First-principles data

Crystal, Space group, measured, Functional, Volume [Å³ per atom]
chalcopyrite CdSnAs₂, "I-42d, tetragonal", -, AM05, 28.2
MnGa4, Im-3m, -, DFT (LDA), 16.2
AlOCl, "Pmmn, orthorhombic", volume 16.71 Å³/atom (diffraction), DFT-r2SCAN, 15.4
Fe₂GeO₄, "Fd-3m, cubic", volume 10.63 Å³/atom (diffraction), vdW-DF-cx, 10.4